Ti₈O₁₃ (C2/m)
functional: r²SCAN
formation energy from the elements: -3.21 eV per atom

Ag₂CaGeSe₄ (P4̄2m)
functional: r²SCAN
volume per atom: 27.8 Å^3/atom

Mn₂CaF₆ (P4₂/mnm)
functional: r²SCAN+U
density: 3.47 g/cc
energy relative to the most stable decomposition products: 32 meV/atom

MoLaN₃ (C2/c)
functional: G0W0 with the Bethe-Salpeter equation (from r²SCAN)
calculated E_g^opt (G0W0+BSE): 3.04 eV
lowest direct exciton energy (G0W0+BSE): 3.08 eV
calculated binding energy of the exciton associated with the optical gap: 0.30 eV

aluminum selenide (Cc)
functional: r²SCAN
volume per atom: 25.2 Å^3/atom
experiment: volume = 24.63 Å³/atom (diffraction)

GaMnCuS₃ (Cm), (010) slab
functional: r²SCAN
E_vac − E_VBM: 5.47 eV

Ga₂ZnZr (P4/mmm)
functional: r²SCAN
net magnetization: 0.00 μ_B/atom

GaFe₂AgTe₄ (I4̄2m)
functional: r²SCAN+rVV10
shear modulus: 15 GPa
Young's modulus: 42 GPa